First-principles data

With GGA-PBEsol, we obtain for CuAgI2 (P3m1) a cell volume per atom of 29.9 Å3/atom. With GGA-PBE, we obtain for HgZnTe2 (P-4m2) a cell volume per atom of 33.3 Å3/atom. Calculations on SnCuO2 (P4mm) with PBE+D3(BJ) yield a cell volume per atom of 15.3 Å3/atom. Calculations on NiMoAl10 (P312) (-1% biaxial strain in the (0001) plane) with PET-MAD-S 1.6 (machine-learned potential) yield a cell volume per atom of 14.5 Å3/atom. With r²SCAN+D4, we obtain for wurtzite aluminium antimonide (under biaxial strain of -1% in the (11-20) plane) a cell volume per atom of 28.8 Å3/atom. Experiment gives unstrained AlSb (F-43m) a volume of 28.86 Å³/atom (diffraction). With PET-OMat-S (machine-learned potential), we obtain for Al2Ru (I4/mmm) (under 15 GPa) a cell volume per atom of 13.0 Å3/atom. With MACE-MPA-0 (machine-learned potential), we obtain for cubic CsPbF3 (Pm-3m) (-0.5% uniaxial strain along [111]) a cell volume per atom of 23.6 Å3/atom. In experiments on unstrained CsPbF3 (Pm-3m), the volume is 22.12 Å³/atom (diffraction). With DFT-LDA, we obtain for PtCu3Sn4 (P2/m) (+1% biaxial strain in the (010) plane) a cell volume per atom of 18.5 Å3/atom. Calculations on ReNbS2Se2 (P-6m2) (-1% uniaxial deformation along [1-100]) with rev-vdW-DF2 yield a cell volume per atom of 19.7 Å3/atom. With GGA-PBEsol, we obtain for NbTiGe4 (F222) (under biaxial strain of -4.5% in the (001) plane) a cell volume per atom of 15.2 Å3/atom. Calculations on φ-In2Ag with GGA-PBEsol yield a cell volume per atom of 21.6 Å3/atom. Measurements on In2Ag (I4/mcm) find a volume of 22.17 Å³/atom (diffraction). Calculations on alpha-copper indium selenide with MACE-MPA-0 (machine-learned potential) yield a cell volume per atom of 25.4 Å3/atom. In experiments on CuInSe2 (I-42d), the volume is 24.24 Å³/atom (diffraction). With PBE+D3(BJ), we obtain for niobia (Pmmn) a cell volume per atom of 14.1 Å3/atom. Experimentally, Nb2O5 (C2/c) has a volume of 11.91 Å³/atom (diffraction). Calculations on hafnium orthosilicate (Cmmm) (under biaxial strain of -3% in the (001) plane) with GGA-PBE yield a cell volume per atom of 10.0 Å3/atom. Measurements on unstrained HfSiO4 (I41/amd) find a volume of 10.73 Å³/atom (diffraction). With SevenNet-l3i5 (machine-learned potential), we obtain for HfO2 (Pca21) a cell volume per atom of 11.3 Å3/atom. Measurements on HfO2 (P21/c) find a volume of 11.53 Å³/atom (diffraction). Calculations on ordered Mg0.25Zn0.75S (Pm-3m) (under 2.5 GPa) with DFT-LDA yield a cell volume per atom of 15.6 Å3/atom.